| Formula | Space group | Case | Method | Remark | Result | experimental value |
|---|---|---|---|---|---|---|
| rhombohedral PbBeSTe | R3m | uniaxial [11-20] strain of -1.2% | rev-vdW-DF2 | - | mean Fermi velocity 11.13 10⁵ m/s; energy relative to the unstrained cell -0.113 meV/atom; uniaxial stress, positive in tension 0.196 GPa | - |
| B2 AgLi | - | - | DFT (PBEsol) | doubtful | mean Fermi velocity 8.716 10⁵ m/s | - |
| trigonal SnCuIn₂ | P-3m1 | - | DFT (PBE) | doubtful | mean Fermi velocity 8.697 10⁵ m/s | - |
| cubic SnZn₂Ag | F-43m | - | RPBE | - | mean Fermi velocity 10.88 10⁵ m/s | - |
| cubic chromium mononitride | - | uniaxial [111] strain of -3% | DFT (PBE) | not the ground state | mean Fermi velocity 2.302 10⁵ m/s; spin polarisation near the Fermi level 68.51 %; largest spin moment on one atom 2.360 μB; uniaxial stress, positive in tension -6.696 GPa | unstrained CrN (Fm-3m): ordered moment 2.4 μB (for Cr, in the orthorhombic phase below the Néel point, by neutron diffraction) |
| TaNbAsP | Imm2 | +1.5% biaxial strain in the (001) plane, other dimensions held | vdW-DF | - | mean Fermi velocity 3.345 10⁵ m/s | - |
| hcp hafnium metal | - | - | PBEsol+SOC | doubtful | mean Fermi velocity 3.354 10⁵ m/s | - |
| rhombohedral ZrHfCSe | R3m | +2.4% (0001) biaxial strain | DFT (PBEsol) | doubtful | mean Fermi velocity 4.988 10⁵ m/s | - |
| trigonal Co₂PBr | P3m1 | - | DFT (LDA) | - | mean Fermi velocity 2.313 10⁵ m/s; largest spin moment on one atom 1.396 μB | - |
| PdAg3 | Cmmm | - | DFT (PBE) | doubtful | mean Fermi velocity 8.754 10⁵ m/s | - |
| trigonal YLa | P3m1 | [1-100], [11-20] shear strain component = +2.25% | DFT (r2SCAN) | doubtful | mean Fermi velocity 2.309 10⁵ m/s | - |
| hexagonal SnGaIr₂ | P-6m2 | - | DFT (PBE) | - | mean Fermi velocity 5.282 10⁵ m/s | - |
| hexagonal TiHfN₂ | P-6m2 | - | DFT (PBEsol) | doubtful | mean Fermi velocity 4.031 10⁵ m/s | - |
| hexagonal MnTe (manganese(II) telluride) | P6₃/mmc | - | DFT (LDA) | - | mean Fermi velocity 2.803 10⁵ m/s; spin polarisation near the Fermi level -25.82 %; largest spin moment on one atom 1.813 μB | MnTe (NiAs type, P63/mmc): ordered moment 5 μB (for Mn) |
| hcp magnesium metal | P6₃/mmc | - | vdW-DF-cx | doubtful | mean Fermi velocity 9.261 10⁵ m/s | - |
| delafossite PdCoO2 | R-3m | +2% biaxial strain in the (0001) plane | LAK | - | mean Fermi velocity 5.629 10⁵ m/s; energy relative to the unstrained cell 9.189 meV/atom; mean in-plane stress, positive in tension 6.907 GPa | - |
| tetragonal SnHgS₂ | P4mm | - | MS2 | - | mean Fermi velocity 8.728 10⁵ m/s | - |
| rhombohedral elemental antimony | R-3m | -2% (0001) biaxial strain | DFT (PBE) | - | mean Fermi velocity 6.465 10⁵ m/s | - |
| cubic Ag₂Co | Fm-3m | - | optB86b-vdW | - | mean Fermi velocity 1.760 10⁵ m/s; spin polarisation near the Fermi level -81.29 %; largest spin moment on one atom 1.694 μB | - |
| AuInSe2 | P3m1 | - | revPBE | doubtful | mean Fermi velocity 3.299 10⁵ m/s | - |
| Pb3Sb | Pmmm | - | DFT (LDA) | doubtful | mean Fermi velocity 8.164 10⁵ m/s | - |
| orthorhombic InBi (indium monobismuthide) | Pmmn | -2% (001) biaxial strain | DFT (PBEsol) | doubtful | mean Fermi velocity 10.24 10⁵ m/s; energy relative to the unstrained cell 6.809 meV/atom | - |
| NiCu | I41/amd | - | DFT (PBEsol) | - | mean Fermi velocity 1.985 10⁵ m/s | - |
| delta-tantalum mononitride | Fm-3m | - | DFT (PBE) | doubtful | mean Fermi velocity 9.413 10⁵ m/s; elastic constant C11 708.1 GPa; Poisson's ratio (Hill average) 0.345; longitudinal speed of sound in a polycrystal 5.685 km/s | - |